Calculated properties

| Formula | Space group | expt. | Theory | Result |
|---|---|---|---|---|
| CaLaH₅ | R3m, no. 160 | - | DFT (PBEsol) | phonon frequency with the largest IR intensity 621 cm^-1; IIR of the most intense line 9166 km/mol per formula unit; total integrated infrared absorption intensity per unit volume 219.66 km/mol per Å³; ratio of strongest-line to total infrared intensity (I_max/I_tot) 51 %; ω_max(Γ) without LO-TO splitting 1133 cm^-1 |
| BaTiO₃ | P4bm, no. 100 | BaTiO3 (P4mm): highest zone-centre phonon = 519 cm⁻¹ (polycrystal, Raman) | r2SCAN meta-GGA | phonon frequency with the largest IR intensity 164 cm^-1; IIR of the most intense line 3443 km/mol per formula unit; total integrated infrared absorption intensity per unit volume 129.57 km/mol per Å³; ratio of strongest-line to total infrared intensity (I_max/I_tot) 41 %; ω_max(Γ) without LO-TO splitting 741 cm^-1 |
| Na2Li2HfTe4 | C2/m | - | r2SCAN meta-GGA | phonon frequency with the largest IR intensity 318 cm^-1; IIR of the most intense line 472 km/mol per formula unit; total integrated infrared absorption intensity per unit volume 9.53 km/mol per Å³; ratio of strongest-line to total infrared intensity (I_max/I_tot) 20 %; ω_max(Γ) without LO-TO splitting 373 cm^-1 |
| K₂CoTlH₆ | Fm3̄m, no. 225 | - | DFT (PBE) | phonon frequency with the largest IR intensity 1284 cm^-1; IIR of the most intense line 40221 km/mol per formula unit; total integrated infrared absorption intensity per unit volume 322.04 km/mol per Å³; ratio of strongest-line to total infrared intensity (I_max/I_tot) 92 %; ω_max(Γ) without LO-TO splitting 1682 cm^-1 |
| TaO₂I | Cmcm, no. 63 | - | r²SCAN+rVV10 | phonon frequency with the largest IR intensity 492 cm^-1; IIR of the most intense line 2522 km/mol per formula unit; total integrated infrared absorption intensity per unit volume 90.97 km/mol per Å³; ω_max(Γ) without LO-TO splitting 799 cm^-1 |
| BaZr₂SnO₆ | R3m, no. 160 | - | r2SCAN meta-GGA | phonon frequency with the largest IR intensity 210 cm^-1; IIR of the most intense line 4699 km/mol per formula unit; total integrated infrared absorption intensity per unit volume 89.64 km/mol per Å³; ratio of strongest-line to total infrared intensity (I_max/I_tot) 35 %; ω_max(Γ) without LO-TO splitting 800 cm^-1 |
| TbSiBO₅ | P2₁/c, no. 14 | - | r2SCAN meta-GGA | phonon frequency with the largest IR intensity 1128 cm^-1; IIR of the most intense line 1397 km/mol per formula unit; total integrated infrared absorption intensity per unit volume 82.49 km/mol per Å³; ratio of strongest-line to total infrared intensity (I_max/I_tot) 20 %; ω_max(Γ) without LO-TO splitting 1128 cm^-1 |